- C14 YOs2 (P63/mmc): r2SCAN average volume per atom 18 A^3/atom
- delta-aluminum oxyhydroxide (Pmn21, orthorhombic): SCAN average volume per atom 7 A^3/atom [measured: volume = 7.05 Å³/atom (diffraction)]
- Bi7O5F11 (C2, monoclinic): PBE0 (remark: it relaxed far from the starting structure) average volume per atom 15 A^3/atom [measured: volume = 14.85 Å³/atom (293 K, diffraction)]
- β-iron monoboride: MS2 average volume per atom 8 A^3/atom [measured: volume = 8.23 Å³/atom (300 K, diffraction)]
- antifluorite diberyllium boride (Fm-3m, cubic): BEEF-vdW average volume per atom 8 A^3/atom [measured: volume = 8.49 Å³/atom (diffraction)]
- hexagonal rhenium diboride: PBEsol average volume per atom 9 A^3/atom [measured: volume = 9.08 Å³/atom (diffraction)]
- InNaSe2 (R-3m, rhombohedral): optB88-vdW average volume per atom 25 A^3/atom [measured: volume = 23.79 Å³/atom (diffraction)]
- rock-salt LiBr (Fm-3m): r²SCAN, at 300 K with vibrations average volume per atom 22 A^3/atom [measured: volume = 20.81 Å³/atom (diffraction)]
- rock-salt AgCl (Fm-3m): revPBE+D3 average volume per atom 21 A^3/atom [measured: volume = 21.33 Å³/atom (diffraction)]
- copper zinc germanium selenide (I-4, tetragonal): B3LYP average volume per atom 23 A^3/atom [measured: Cu2ZnGeSe4 (I-42m): volume = 21.73 Å³/atom (diffraction)]
- HgIn2S4 (Fd-3m): vdW-DF2 average volume per atom 26 A^3/atom [measured: volume = 22.57 Å³/atom (diffraction)]
- cubic magnesium germanide: PET-MAD (a learned potential that was trained on r²SCAN), at its own relaxed structure and not DFT's average volume per atom 22 A^3/atom
- HoB2 (P6/mmm): PBEsol average volume per atom 12 A^3/atom [measured: volume = 11.85 Å³/atom (diffraction)]
- cubic Y2O3 (Ia-3): r2SCAN average volume per atom 15 A^3/atom [measured: volume = 14.87 Å³/atom (diffraction)]
- Heusler InTiNi2: LDA average volume per atom 13 A^3/atom
- cubic Laves phase Pt2Ho: HSEsol average volume per atom 18 A^3/atom [measured: volume = 18.19 Å³/atom (diffraction)]
- chalcopyrite copper gallium telluride (I-42d, tetragonal): r²SCAN0 average volume per atom 27 A^3/atom
- YIG (Ia-3d, cubic): revPBE average volume per atom 12 A^3/atom [measured: volume = 11.85 Å³/atom (diffraction)]
- CdTm2S4 (Fd-3m, cubic): revPBE average volume per atom 26 A^3/atom
- dicalcium nitride (R-3m, rhombohedral): HSE06+D3 average volume per atom 23 A^3/atom [measured: volume = 24.02 Å³/atom (298 K, diffraction)]
- LaRu4Sb12 (Im-3): PBE0 average volume per atom 23 A^3/atom
- hexagonal indium nitride: BLYP average volume per atom 17 A^3/atom [measured: volume = 15.39 Å³/atom (diffraction)]
- Cu3SbSe4 (I-42m, tetragonal): BLYP average volume per atom 25 A^3/atom [measured: volume = 22.59 Å³/atom (diffraction)]
- sursassite Mn2Al3Si3O14H3: vdW-DF2 average volume per atom 10 A^3/atom [measured: volume = 9.33 Å³/atom (diffraction)]